Simulation summary

SiTi in I-4m2 | MS2 | mean density of states in a window of roughly ±0.2 eV centred on E_F: 0.346 states/eV per atom | mean carrier speed at the Fermi energy: 4.178 10⁵ m/s
Cr in #229 | r2SCAN | elastic stiffness constant C44: 111.9 GPa | Voigt-Reuss-Hill Poisson ratio ν_VRH: 0.284 | longitudinal sound velocity v_l (polycrystalline): 7.826 km s⁻¹ | S-wave velocity of the polycrystalline material: 4.297 km s⁻¹ | Θ_D (elastic): 635.1 K; vs measured: C44 100.8 GPa (single crystal, 300 K), Poisson's ratio 0.21 (bcc), longitudinal speed of sound 6.65 km/s (isotropic), transverse speed of sound 4.03 km/s (isotropic), Debye temperature 630 K (bcc)
zinc-blende CdS in F-43m | MACE-MPA-0+D3(BJ) (machine-learned potential) | bulk modulus B_0: 57 GPa; vs measured: CdS (P63mc): bulk modulus 64.3 GPa
LuGaYN3 in #44 | r²SCAN+rVV10 | computed electronic band gap: 1.5 eV
Mn2Fe2PdNi3 in #47, uniaxial strain ∥ [010]: +1.5% | PBE | mean density of states in a window of roughly ±0.2 eV centred on E_F: 1.059 states/eV per atom | near-E_F spin polarization: -54.24 % | largest local magnetic moment (spin contribution): 3.392 Bohr magnetons | elastic strain energy: 0.848 meV per atom | uniaxial normal stress (compression negative): 1.615 GPa
Ti3WSi4 in #47 | PBE | E_form: -0.4 eV atom⁻¹
ordered Sc0.5In0.5N in #123 | GW (G₀W₀@LDA) | computed lowest direct bandgap: 1.703 eV
rock-salt ZrN in Fm-3m | PW91 | mean density of states in a window of roughly ±0.2 eV centred on E_F: 0.330 states/eV per atom | mean carrier speed at the Fermi energy: 10.31 10⁵ m/s | G_VRH: 149.9 GPa | Hill-averaged Young's modulus: 375.6 GPa | elastic stiffness constant C11: 528.5 GPa | elastic stiffness constant C12: 114.9 GPa; vs measured: shear modulus 160 GPa, Young's modulus 510 GPa (fcc), C11 471 GPa (295 K, neutron scattering), C12 88 GPa (rock salt)